DFT results

Cs2Pb2Cl3IBr2 (Pmm2), +1% biaxial strain in the (001) plane | PBEsol0 | calculated Eg^dir 2.952 eV
double perovskite BiNaCs₂I₆, (111) biaxial strain, ε = -1.5% | GLLB-SC | calculated Eg^dir 4.199 eV
ZrSe2 (P-3m1), -3% uniaxial strain along [11-20] | GFN1-xTB (tight binding) (remark: doubtful: it relaxed to a cell whose proportions differ from the given one's by over 8%) | calculated Eg^dir 0.018 eV; vs lab value: unstrained ZrSe2 (P-3m1): smallest direct gap = 1.61 eV
In4P2AsSb (P-4m2), at 8 GPa | DFT (PBEsol) | calculated Eg^dir 0.255 eV
ordered PbSnS₁.₂Te₀.₈ (#8), (100) biaxial strain, ε = -2.4% | DFT (PBE) (remark: doubtful: the gap is so narrow that the bands may be crossed or inverted) | calculated Eg^dir 0.232 eV
GeSiO4 (P63) | HSEsol | calculated Eg^dir 6.168 eV
PbMgO₂ (#99) | r2SCAN meta-GGA | calculated Eg^dir 2.749 eV
ordered InGa₀.₅Al₀.₅O₃ (#8), (001) biaxial strain, ε = +3% | DFT (PBE) | calculated Eg^dir 1.175 eV